| Formula | Symmetry | System | Functional | Remark | Result | measured |
|---|---|---|---|---|---|---|
| Ti₃AlC | #221 | - | DFT-PBEsol | - | volume per atom 14.2 Å³/atom | - |
| Sr₄H₄Br₃Cl | #107 | - | HSE06@PBE | - | theoretical bandgap energy 4.89 eV | - |
| lithium niobite (LiNbO₂) | #194 | under an applied pressure of 8 GPa | DFT (r2SCAN) | - | hole effective mass (harmonic mean over directions) 0.605 mₑ | - |
| palladium (Pd) | - | - | BLYP | - | density of electronic states g(E) within roughly 0.2 eV on either side of the Fermi level 2.348 states/eV per atom; avg. Fermi velocity vF 2.563 10⁵ m/s; Hill shear modulus 27.63 GPa; Young's modulus (Voigt–Reuss–Hill average) 77.55 GPa; C11 153.3 GPa; C12 123.9 GPa | shear modulus = 43.44 GPa (fcc (A1)), Young's modulus = 121 GPa (isotropic mean value), C11 = 227.1 GPa (fcc, 298 K), C12 = 177.1 GPa (single crystal, 293 K, ultrasonic) |
| cubic niobium(IV) carbide | - | - | DFT-PBEsol | - | volume per atom 11.0 Å³/atom | volume = 11.16 Å³/atom (diffraction) |
| fluorite-type PtAl2 | Fm-3m | +3% biaxial strain in the (110) plane | PBE+rVV10L | doubtful | strain energy per atom 12.97 meV atom⁻¹ | - |
| BaHgO₂ | #166 | - | DFT (r2SCAN) | - | volume per atom 23.9 Å³/atom | BaHgO2 (P6322): volume = 20.59 Å³/atom (diffraction) |
| CaC2 | I4/mmm | - | DFT-PBEsol | without LO-TO splitting | ω_max(Γ) 1876 1/cm | highest zone-centre phonon = 1864 cm⁻¹ (powder, Raman at room temperature) |
| inverse perovskite barium lithium fluoride | - | - | PBE0@PBE | - | theoretical Eg (direct) 9.684 eV | band gap = 9.8 eV |
| Cu3Au-type HfIr₃ | - | (001) plane strained biaxially by +2.4% | DFT-PBEsol | - | density of electronic states g(E) within roughly 0.2 eV on either side of the Fermi level 0.687 states/eV per atom; avg. Fermi velocity vF 5.096 10⁵ m/s; Drude ħω_p (rms average over x, y and z) 6.090 eV; in-plane Drude plasma frequency 5.989 eV; unscreened plasma frequency along c 6.286 eV; directionally averaged resistivity–mean free path product 7.928 10⁻¹⁶ Ω m² | - |
| carborundum (SiC) | #187 | - | DFT (r2SCAN) | doubtful: it includes the strain energy of another functional's geometry | E_f 1.12 eV per atom | SiC (3C, F-43m): formation enthalpy = -66.9 kJ/mol, or -0.347 eV/atom (300 K) |
| ordered Hf₀.₅Ti₀.₅N | #187 | - | DFT-PBEsol | - | electrical resistivity at 300 K 18.0 μΩ-cm | - |